## cubic GeHfO3 in Pm-3m
DFT-PBE results
mean atomic volume: 13.7 Å³ per atom

## tetragonal K2TaNbO6 in P4mm, biaxially strained by +2% in the (001) plane
DFT-r2SCAN results
mean atomic volume: 13.1 Å³ per atom

## tungstenite (WS2) in P63/mmc
rVV10 results
mean atomic volume: 18.6 Å³ per atom
experimental value: volume 17.68 Å³/atom (diffraction)

## FeCoCu in P3m1
DFT-PBEsol results
mean atomic volume: 10.8 Å³ per atom

## trigonal MgCdZn2O4 in P3m1
MACE-MPA-0 (machine-learned potential) results
mean atomic volume: 13.4 Å³ per atom

## tetragonal KLaZr2O6 in I-42m
DFT (LDA) results
mean atomic volume: 13.3 Å³ per atom

## orthorhombic SiO2 in Pccn
BKS (force field) results
mean atomic volume: 13.6 Å³ per atom
experimental value: SiO2 (P3221): volume 12.58 Å³/atom (298 K, diffraction)

## monoclinic ScIn2YN4 in C2/m
DFT-PBEsol results
mean atomic volume: 12.6 Å³ per atom

## orthorhombic Ti2NbVSi4 in Pmmm, biaxially strained by -1.5% in the (001) plane
DFT-PBE results
mean atomic volume: 14.4 Å³ per atom

## tetragonal BaCaTi2O6 in P4/mmm, biaxially strained by +1.5% in the (001) plane
rigid-ion Morse (force field) results
mean atomic volume: 12.3 Å³ per atom

## monoclinic NbTi3O8 in C2/m, biaxially strained by +1.2% in the (001) plane
PET-MAD-S 1.6 (machine-learned potential) results
mean atomic volume: 10.9 Å³ per atom

## YSc2In2N5 in R3m, +1.5% biaxial strain in the (0001) plane
DFT-PBE results
mean atomic volume: 13.0 Å³ per atom

## orthorhombic SnMoO4F2 in Pmmm, under an applied pressure of 2 GPa
DFT-PBE results
mean atomic volume: 15.4 Å³ per atom

## Pb2SSe in R-3m
DFT (LDA) results
mean atomic volume: 26.4 Å³ per atom

## rhombohedral Al2CTe in R3m, uniaxially strained by -1% along [1-100]
SevenNet-l3i5 (machine-learned potential) results
mean atomic volume: 18.4 Å³ per atom

## trigonal VCr7N8 in P3m1
DFT-PBEsol results
mean atomic volume: 7.9 Å³ per atom